Computed values

DFT (r2SCAN) run on CuZn2SeO6 (C2/c) finished: formation energy = -1.03 eV/atom
DFT (r2SCAN) run on KMg₃AlSi₃O₁₂H₂ (P1, #1) finished: formation energy = -2.81 eV/atom; vs experiment: KMg3AlSi3O12H2 (phlogopite, C2/m): formation enthalpy = -6226 kJ/mol (298.15 K, disordered)
DFT (r2SCAN) run on CaLaNi2Pt6B2 (Cmmm) finished: formation energy = -0.67 eV/atom
DFT (r2SCAN) run on Sc₆C₂O₃N (C2/m, #12) finished: formation energy = -2.37 eV/atom
DFT (r2SCAN) run on PuLiOSe (P4/nmm, #129) finished: formation energy = -2.44 eV/atom
DFT (r2SCAN) run on Al₃Ru₄Fe (P4/mmm, #123) finished: formation energy = -0.57 eV/atom
DFT (r2SCAN) run on NaMgS₂O₈ (P-3m1, #164) finished: formation energy = -1.77 eV/atom
DFT (r2SCAN) run on ZnNa₆O₄ (P6₃mc, #186) finished: formation energy = -1.46 eV/atom
r²SCAN+rVV10 run on ordered Na₀.₈Li₀.₂Bi (P4/mmm, #123) finished: formation energy = -0.39 eV/atom
r²SCAN+rVV10 run on Y₃SbSe₂ (P-3m1, #164) finished: formation energy = -1.83 eV/atom
DFT (r2SCAN) run on Ag₄Ba (Fmmm, #69) finished: formation energy = -0.15 eV/atom
r²SCAN+rVV10 run on NpNaKCl₆ (P-31c, #163) finished: formation energy = -2.24 eV/atom
DFT (r2SCAN) run on SnPd₅Y₆ (Cmmm, #65) finished: formation energy = -0.85 eV/atom
DFT (r2SCAN) run on Zn₂Pd₂La (I4/mmm, #139) finished: formation energy = -0.66 eV/atom
DFT (r2SCAN) run on NbVCo2Ge2 (Pm) finished: formation energy = -0.43 eV/atom
r²SCAN+rVV10 run on LaTlNa₂Br₆ (R3, #146) finished: formation energy = -1.78 eV/atom
r²SCAN+U run on Tl3Zn2CrF9 (C2/m) finished: formation energy = -2.38 eV/atom
DFT (r2SCAN) run on PtAg5 (P4/mmm) finished: formation energy = -0.01 eV/atom
DFT (r2SCAN) run on RuRhF₆ (P312, #149) finished: formation energy = -1.82 eV/atom
DFT (r2SCAN) run on RuV₅ (Cmmm, #65) finished: formation energy = -0.24 eV/atom
r²SCAN+rVV10 run on CdCaRb₂P₂ (Ibam, #72) finished: formation energy = -0.73 eV/atom
DFT (r2SCAN) run on Pd₄La₂GeAs₃ (P-4m2, #115) finished: formation energy = -0.99 eV/atom
DFT (r2SCAN) run on ScHf2Ti3 (P-62m) finished: formation energy = 0.07 eV/atom
r²SCAN+rVV10 run on Bi₂Sr₄N (Cmmm, #65) finished: formation energy = -0.99 eV/atom
DFT (r2SCAN) run on Rb2Gd4Cu4S9 (C2/m) finished: formation energy = -1.62 eV/atom
DFT (r2SCAN) run on CuCo₃Mg₂ (R-3m, #166) finished: formation energy = 0.02 eV/atom
r²SCAN+rVV10 run on Sn₂OF₂ (P2₁/m, #11) finished: formation energy = -1.99 eV/atom
DFT (r2SCAN) run on MgY (Cmmm, #65) finished: formation energy = -0.07 eV/atom; vs experiment: MgY (Pm-3m): formation enthalpy = -25.3 kJ/mol (by calorimetry)
DFT (r2SCAN) run on ZrRbCsO₃ (C2/c, #15) finished: formation energy = -2.65 eV/atom
r²SCAN+rVV10 run on Ta₄GaTe₄S₄ (F-43m, #216) finished: formation energy = -0.80 eV/atom
r²SCAN+U run on Fe3(HPO4)4·4H2O (P21/c) finished: formation energy = -1.73 eV/atom
DFT (r2SCAN) run on AuLaGe₂ (Cmcm, #63) finished: formation energy = -0.70 eV/atom